Compound, Space group, System, Method, Remark, Result, lab value
MnNdSbO, #129, -, DFT-r2SCAN, -, density ρ 6.68 g/cm³; energy above the lowest-energy combination of other phases -85 meV per atom, -
4H-germanium, -, -, r2SCAN+rVV10, -, total magnetic moment per atom 0.00 μB per atom, -
AlVHf, #8, -, DFT-r2SCAN, -, maximum local magnetic moment 1.98 Bohr magnetons; net magnetization 0.10 T; absolute spin polarisation at the Fermi level 1 %, -
ErMgNi4, F-43m, -, DFT-PBE, -, E_form -0.41 eV/atom, -
La2MoO6, P-62m, -, DFT-r2SCAN, -, total magnetic moment per atom 0.00 μB per atom, -
NbHfGe, #139, -, DFT-r2SCAN, -, total magnetic moment per atom 0.00 μB per atom, -
Au2YNa, #63, -, DFT-PBE, -, E_form -0.60 eV/atom, -
TiCs4Se4, #137, -, DFT-PBE, -, total magnetic moment per atom 0.00 μB per atom, -
Co2MgO3, #164, -, r2SCAN+U, -, total magnetic moment per atom 0.00 μB per atom, -
VCl4, P2/c, -, r2SCAN+U+rVV10, the magnetic order is undecided, maximum local magnetic moment 0.96 Bohr magnetons; net magnetization 0.10 T; energy by which FM order is favored over the best competing order 0.0 meV per magnetic atom, -
double perovskite cesium sodium iron chloride, #225, -, r2SCAN+U+rVV10, -, density ρ 3.43 g/cm³, -
rocksalt strontium telluride, -, -, DFT-HSE06, -, theoretical band gap 2.49 eV, smallest direct gap 3.6 eV (optical spectroscopy)
FeNiRbF6, #47, -, r2SCAN+U, -, theoretical Eg (direct) 2.96 eV, -
CaCdB2O5, Pc, "gap: HSE06, wavelength: 589, thickness: 500", "r2SCAN with independent particles and HSE06's gap, at 589 nm", -, n at 589 nm 1.74; birefringence at 589 nm 0.073, -
NpGeTe, #139, -, r2SCAN+rVV10, -, bulk modulus B0 68 GPa, -
Ru2EuP2, #139, -, DFT-r2SCAN, -, density ρ 7.93 g/cm³; atomisation energy per atom 5.38 eV/atom; DOS at the Fermi level 0.43 per eV per atom, -
MgTiV2N4, Pmma, -, DFT-r2SCAN, -, bulk modulus B0 287 GPa, -
Ba(OH)2 (barium hydroxide), #186, -, r2SCAN+rVV10, -, density ρ 4.45 g/cm³; energy above the lowest-energy combination of other phases 110 meV per atom; atomisation energy per atom 4.39 eV/atom, Ba(OH)2 (rhombic): density 4.5 g/cm³ (293 K)
NbVC2, R-3m, no spin, DFT-r2SCAN, -, modulus of elasticity in shear 217 GPa; E 529 GPa, -
MnMoV, #107, -, DFT-r2SCAN, -, total magnetic moment per atom 0.00 μB per atom, -
LiLuOF2, P21/c, -, DFT-r2SCAN, -, E_form -3.73 eV/atom, -
Pt2PaThP2, #187, -, DFT-PBEsol, -, electrical resistivity at 300 K 150.2 μΩ·cm, -
BeLuSi, #194, -, DFT-PBE, -, bulk modulus B0 99 GPa, -
MnLi2I4, #121, -, r2SCAN+U, -, E_form -1.15 eV/atom, -
cubic rubidium cadmium chloride, #221, -, DFT-r2SCAN, -, bulk modulus B0 36 GPa, -
NiCrC2N4, #58, -, r2SCAN+rVV10, -, maximum local magnetic moment 2.86 Bohr magnetons; net magnetization 0.29 T; absolute spin polarisation at the Fermi level 100 %; energy by which FM order is favored over the best competing order -138 meV per magnetic atom, -
PbHfO3 (lead hafnate), #161, -, "an optimally tuned hybrid (PBE-based, with a spin-orbit correction)", -, theoretical smallest vertical gap minus fundamental gap at the optimally tuned hybrid level 0.00 eV, -
Pb3NiLu5, #193, -, DFT-r2SCAN, -, E_form -0.55 eV/atom, -
Mg5Cu2F12, #12, -, r2SCAN+rVV10, -, volume 11.0 Å³/atom, -
Zn2CaF6, #12, -, DFT-r2SCAN, -, E_form -3.10 eV/atom, -
TaIrTe4, #12, -, r2SCAN+rVV10, -, volume 27.0 Å³/atom, -
NbIBr3, #2, -, DFT-r2SCAN, -, ε_elec from r2SCAN 5.98, -